Simulation summary

Q: What does PET-OMAD-S (machine-learned potential) give for Co2Al5 [C2/m, monoclinic] (+1.6% biaxial strain in the (100) plane)?
A: The volume is 14 Å³/atom.
Experimentally, unstrained Co2Al5 (P63/mmc) has a volume of 13.67 Å³/atom (diffraction).

Task: estimate the PBEsol+D3(BJ) result for 2H-silicon carbide (-0.75% biaxial strain in the (10-10) plane).
Answer: theoretical band gap 2.1 eV
In the lab, unstrained SiC (2H, P63mc) shows a band gap of 3.2 eV.

Task: estimate the PBEsol result for K4PbTe3 [I4/mcm, tetragonal].
Answer: theoretical band gap 1.0 eV

Task: estimate the SCAN result for Ti2Ru4RhAl3 [P4mm, tetragonal] (-2.25% biaxial strain in the (110) plane, other dimensions held).
Answer: density of states within about 0.2 eV of the Fermi level 0.440 states/eV per atom

Task: estimate the PBE result for TbN (terbium nitride) [Fm-3m, cubic] (-1.6% uniaxial strain along [111]).
Answer: lattice constant a 4.893 Å, density 9.809 g/cm³, mean distance to the nearest neighbour 2.446 Å, shortest distance from Tb to its first shell of neighbours 2.446 Å, longest distance from Tb to its first shell of neighbours 2.446 Å and mean transverse strain 0.324 %
Measurements on unstrained TbN (Fm-3m) find a density of 9.57 g/cm³ (X-ray density). Measurements on unstrained TbN (NaCl type, Fm-3m) find a = 4.936 Å.

Task: estimate the PBE result for PtPdSi2 [Pmc21, orthorhombic].
Answer: theoretical band gap 0.0 eV

Q: What does PBE give for CuFeS2O8 [C2/m, monoclinic]?
A: The density of states within about 0.4 eV of the Fermi level is 0.469 states/eV per atom, the spin polarisation near the Fermi level is -41.82 % and the largest spin moment on one atom is 3.854 μB.

Task: estimate the PBE result for CrTaO4 (chromium tantalate) [Cmmm, orthorhombic] (remark: without LO-TO splitting).
Answer: highest zone-center phonon 758 cm-1

Q: What does SevenNet-0 (machine-learned potential) give for Ag3Au3Sn2 [Pm, monoclinic]?
A: The formation energy is -0.1 eV/atom.

Task: estimate the PBE result for Na4LiF5 [I4/mmm, tetragonal] (+2% biaxial strain in the (001) plane).
Answer: energy relative to the unstrained cell 2.821 meV/atom and mean in-plane stress, positive in tension 1.758 GPa

Q: What does WC give for a sheet of HfTe2?
A: The density of states within about 0.2 eV of the Fermi level is 0.300 states/eV per atom.

Task: estimate the HSE06@PBE result for CdHgZn2Te4 [Cm, monoclinic] (+1% uniaxial strain along [010]).
Answer: theoretical band gap 1.0 eV

Task: estimate the PET-OMat-S+D3(BJ) (machine-learned potential) result for ZnSiN2 [R3m].
Answer: bulk modulus 175 GPa

Q: What does PBEsol give for α-silicon nitride (-0.75% biaxial strain in the (0001) plane)?
A: The hole mass (harmonic mean over directions) is 1.425 m_e, the energy relative to the unstrained cell is 1.849 meV/atom and the mean in-plane stress, positive in tension is -3.599 GPa.

Task: estimate the PET-OMAD-S (machine-learned potential) result for TaNbRu2 [P4/mmm, tetragonal].
Answer: elastic constant C44 66.51 GPa

Task: estimate the PBEsol result for GaSbAs2 [R3m, rhombohedral].
Answer: volume 26 Å³/atom